First-principles data

crystal & symmetry & case & functional & atomic volume [Å^3/atom] & lab value \\
\hline
KBiO2 & R-3m & at 7.5 GPa & DFT (r2SCAN) & 16.1 & KBiO2 (C2/c) at ambient pressure: volume = 18.92 Å³/atom (diffraction) \\
B3 Ga1 N2 P2 & Amm2 & pressurized to 3 GPa & DFT (LDA) & 10.0 & - \\
Al1 C1 Hf1 Nb1 & P-6m2 & - & DFT (r2SCAN) & 15.5 & - \\
ordered Mg0.5Zn0.5O & R-3m & - & WC & 9.6 & - \\
Hf3 S1 Se4 Te1 & Cm & - & DFT-PBEsol & 25.3 & - \\
Ag1 Al3 Co2 & Cm & pressurized to 1.5 GPa & DFT-PBE & 13.5 & - \\
zinc-blende aluminum phosphide & - & -0.75% axial strain in the [001] direction & DFT (LDA) & 20.1 & - \\
In1 Li1 O1 & P4/mmm & +1% (001) biaxial strain & MACE-MPA-0 (machine-learned potential) & 13.8 & - \\
HfTa3C4 & Pm-3m & - & RPBE & 11.7 & - \\
InGaAl2O6 & R3 & -1% uniaxial strain along [0001] & RPBE & 10.3 & - \\
O6 P1 Pb2 Sb1 & Pmm2 & - & DFT-PBE & 16.1 & - \\
LaCuOSe & P4/nmm & -2% uniaxial strain along [100] & MACE-MPA-0+D3(BJ) (machine-learned potential) & 17.5 & unstrained LaCuOSe (P4/nmm): volume = 18.19 Å³/atom (diffraction) \\
Fe2 Ni4 Pd1 Pt1 & Amm2 & -1.5% axial strain in the [001] direction & EAM (force field) & 11.9 & - \\
Pb2ZrTiO6 & P4/mmm & at 5 GPa & DFT-PBEsol & 12.8 & - \\
B2 sodium fluoride & - & - & DFT (LDA) & 10.4 & NaF (Fm-3m): volume = 12.49 Å³/atom (341 K, diffraction) \\
N4 Nb1 Ti1 V2 & P3m1 & -3% (0001) biaxial strain & DFT-PBE & 10.6 & - \\